{"compound": "RhSn", "space_group": "P6_3/mmc", "method": "WC", "density of states within about 0.2 eV of the Fermi level [states/eV per atom]": 0.382, "mean Fermi velocity [10⁵ m/s]": 7.563}
{"compound": "SrScGa2", "space_group": "Amm2", "method": "optB88-vdW", "density of states within about 0.2 eV of the Fermi level [states/eV per atom]": 0.714, "mean Fermi velocity [10⁵ m/s]": 3.227}
{"compound": "Mn2FeSi", "space_group": "F-43m", "system": "in the Mn2FeGe lattice", "method": "GGA-PBEsol", "remark": "doubtful", "density of states within about 0.2 eV of the Fermi level [states/eV per atom]": 0.415, "mean Fermi velocity [10⁵ m/s]": 1.585, "spin polarisation near the Fermi level [%]": 69.07, "largest spin moment on one atom [μB]": 2.384}
{"compound": "ScHfZr3", "space_group": "Cm", "method": "vdW-DF2", "density of states within about 0.2 eV of the Fermi level [states/eV per atom]": 1.599}
{"compound": "ScSbSe", "space_group": "P4/nmm", "system": "+1.5% [001] uniaxial strain", "method": "r2SCAN+SOC", "density of states within about 0.2 eV of the Fermi level [states/eV per atom]": 0.412, "energy relative to the unstrained cell [meV/atom]": 1.644, "uniaxial stress, positive in tension [GPa]": 1.453}
{"compound": "triiron silicide", "space_group": "Fm-3m", "system": "uniaxial [110] strain of -3.6%, laterally clamped", "method": "r²SCAN", "density of states within about 0.2 eV of the Fermi level [states/eV per atom]": 0.691, "mean Fermi velocity [10⁵ m/s]": 4.099, "spin polarisation near the Fermi level [%]": -35.63, "largest spin moment on one atom [μB]": 2.635, "uniaxial stress, positive in tension [GPa]": -13.10, "measured": "unstrained Fe3Si (Fm-3m): ordered moment 2.4 μB (for Fe)"}
{"compound": "Sc4As3Te", "space_group": "Cmmm", "method": "HSE", "density of states within about 0.2 eV of the Fermi level [states/eV per atom]": 0.225}
{"compound": "Au2Ag3", "space_group": "R-3m", "method": "HSE", "density of states within about 0.2 eV of the Fermi level [states/eV per atom]": 0.228}
{"compound": "HfCuRhIn", "space_group": "F-43m", "method": "rSCAN", "density of states within about 0.2 eV of the Fermi level [states/eV per atom]": 0.571, "mean Fermi velocity [10⁵ m/s]": 4.472}
{"compound": "NiAl2", "space_group": "Cmcm", "method": "r2SCAN+SOC", "density of states within about 0.2 eV of the Fermi level [states/eV per atom]": 0.384}
{"compound": "Al3PTe2", "space_group": "I4/mmm", "method": "TM", "density of states within about 0.2 eV of the Fermi level [states/eV per atom]": 0.229}
{"compound": "Sb4Te3", "space_group": "R-3m", "system": "at p = 1.5 GPa", "method": "LDA", "density of states within about 0.2 eV of the Fermi level [states/eV per atom]": 0.095}